First-principles data

* InAl2P3 in #44, at 2 GPa: r²SCAN volume 21.5 Å³ per atom
* SrAu2Sn2 in P21/m: PBEsol volume 24.6 Å³ per atom
* InAlGa2S6 in #8: rMS-RPBEl volume 20.9 Å³ per atom
* InAlPAs in #156, -1.5% axial strain in the [1-100] direction: GFN1-xTB (tight binding) volume 23.6 Å³ per atom
* Ca2HfZrSb4 in #10: PBEsol volume 27.0 Å³ per atom
* BBr3 in P63/m, at 3 GPa: PBEsol+D3 volume 23.7 Å³ per atom [experiment: BBr3 (P63/m) at ambient pressure: volume = 30.65 Å³/atom (diffraction)]
* AlB5P5As in #6, +2% axial strain in the [010] direction: PET-OMat-S (machine-learned potential) volume 13.6 Å³ per atom
* Cd2C3 in #12: r²SCAN volume 15.1 Å³ per atom
* Cs3NaMoWO8 in #156, (0001) in-plane biaxial strain of +0.5%: PBEsol volume 20.3 Å³ per atom
* InGa5NPBi4 in #25: PBEsol volume 26.1 Å³ per atom
* Na2MoO2Se2 in #15: PBEsol volume 21.6 Å³ per atom
* CGe9Si2 in #156: r²SCAN volume 20.5 Å³ per atom
* FePd2Cu in #123, +1.5% axial strain in the [001] direction: HSE06 (remark: doubtful: the cells may be in different spin or electronic states, so their differences needn't come from the stated change) volume 14.1 Å³ per atom
* LiCa2PSe in #123: PET-OMat-S (machine-learned potential) volume 26.4 Å³ per atom
* TaNiSi in F-43m, at 10 GPa: WC volume 14.1 Å³ per atom
* V3Co4Zn in #166: PBEsol volume 11.5 Å³ per atom